First-principles data

[DFT (PBEsol)] trigonal W₂Mo₂CrN₅ [P3m1, #156], uniaxial [0001] strain of +1.5%: volume = 9.7 Å³ per atom
[mBEEF] orthorhombic La₄RhAg₃ [Pmm2, #25], -0.75% biaxial strain parallel to (100): density of states within about 0.2 eV of the Fermi level = 0.790 states/eV per atom
[GAM] MnRhAsO [Pmmn], spins parallel: density of states within about 0.4 eV of the Fermi level = 0.252 states/eV per atom, largest spin moment on one atom = 4.365 μB
[r2SCAN+rVV10] monoclinic Ba₃CoC₄ [C2/m, #12]: volume = 20.5 Å³ per atom
[SevenNet-l3i5 (machine-learned potential)] Pb2ZnF6 [I4/mmm] (remark: without LO-TO splitting): highest zone-center phonon frequency = 459 cm⁻¹
[DFT (PBEsol)] monoclinic KSb [P2₁/c, #14]: formation energy = -0.42 eV per atom [measured: formation enthalpy -82.42 kJ/mol (298.15 K, National Bureau of Standards selected value)]
[CHGNet 0.3.0 (machine-learned potential)] Pd2Si5GeP4 [P1], -1.5% uniaxial strain along [010]: volume = 17.8 Å³ per atom
[DFT (PBEsol)] tetragonal Co₃Pd₂Si₅ [P4/mmm, #123]: bulk modulus = 211 GPa